Computed values

Compound; Symmetry; Case; Theory; Remark; Result; expt.
rhombohedral BiSbSe3; R3m; two-dimensional crystal, 2 layers; HSEsol; doubtful; electron affinity 5.01 eV; -
CdMnO2; R-3m; -; LDA; "not the ground state; doubtful"; "density of states within about 0.4 eV of the Fermi level 0.152 states/eV per atom; spin polarisation near the Fermi level 72.49 %"; -
ScAg2; I4/mmm; (001) surface, 13.5 Å film; LDA; doubtful: it includes the strain energy of another functional's geometry; surface energy 1.82 J/m²; -
monoclinic Ni2CuAu5; P2/m; -; LDA; -; formation energy 0.09 eV per atom; -
rhombohedral Sc2AlInO6; R3; -; PBE; -; static dielectric constant 17.1; -
CrB-type YGe (110); -; 12.0 Å film; PBE; -; "mean distance to the nearest neighbour 2.810 Å; distance between the film's outermost nuclei 10.40 Å; shortest distance between two atoms 2.689 Å"; -
trigonal LaLuO3; P-3m1; -; HSE06@PBE; -; "computed widest gap near the Fermi level 5.705 eV; computed gap between filled and empty levels 5.705 eV"; LaLuO3 (Pnma): optical gap = 5.6 eV (at an unstated temperature, on a single crystal)
orthorhombic BaSrOI2; Ima2; -; LDA; doubtful: it includes the strain energy of another functional's geometry; energy of mixing from Sr2OI2 and Ba2OI2 in the Ibam structure 7.809 meV/atom; -
Zr4PtZn; -; (100)-oriented slab, about 11 Å thick ({001} on the underlying tetragonal axes), with Hf for the outermost Zr; PBEsol; -; density of states within about 0.2 eV of the Fermi level 1.194 states/eV per atom; -
Ti8C5; R-3m; -; r2SCAN; -; "lattice constant a 6.127 Å; lattice constant c 14.86 Å"; a = 6.115, c = 14.9 Å (trigonal ordered)
tetragonal Pb8SeS3Te4; I4/mmm; -; PET-MAD-S 1.6 (machine-learned potential); -; volume 31.5 Å³ per atom; -
c-BAs (110); -; 15.3 Å film; PBE+D3; -; ionization potential 5.08 eV; -
C40 VSi2; -; -; LDA; doubtful: it includes the strain energy of another functional's geometry; formation energy -0.56 eV per atom; formation enthalpy = -30 kcal/mol (298 K)
tetragonal Hf3ZrC2N2; I4/mmm; O at the N position (ON), 1 in 8; r2SCAN; -; "lattice constant a 4.595 Å; lattice constant c 9.174 Å; mean distance from the doped site to its 6 nearest neighbours 2.365 Å; change in volume per atom 0.065 %"; -
MgCd2Zn3O6; P3m1; neutral Cd vacancy (site 2 of 2), 36-atom cell; PBE; -; "mean outward shift of the defect site's first shell of neighbours 0.083 Å; largest shift of a host atom 0.210 Å"; -
hcp Ru; P63/mmc; neutral B interstitial, 36-atom cell; PBE; -; largest shift of a host atom 0.118 Å; -
monoclinic TaNbP2; Pc; -; PBEsol; -; volume 15.5 Å³ per atom; -
orthorhombic Ta2CN (100); Imm2; 6.0 Å film; PBEsol; -; "mean distance to the nearest neighbour 2.094 Å; distance between the film's outermost nuclei 4.315 Å; shortest distance between two atoms 2.007 Å"; -
trigonal YSc2N3 (10-10); P-3m1; 5.6 Å film; LDA; -; work function 4.03 eV; -
rhombohedral CdHgAsI; R3m; neutral Hg vacancy (VHg), 28-atom cell; PBE0; -; largest spin moment on one atom 0.535 μB; -
monoclinic Hf2ZrNb2S10; Cm; two-dimensional crystal, 1 layer; r2SCAN+D3(BJ); -; formation energy -1.52 eV per atom; -
rhombohedral PbPTe3; R-3; two-dimensional crystal, 1 layer; rSCAN; -; electron affinity 4.06 eV; -
monoclinic CoNiAl2; P2_1; -; vdW-DF2; -; density of states within about 0.2 eV of the Fermi level 0.746 states/eV per atom; -
Hf3ZrMn8; P3m1; -; PBEsol; -; volume 13.6 Å³ per atom; -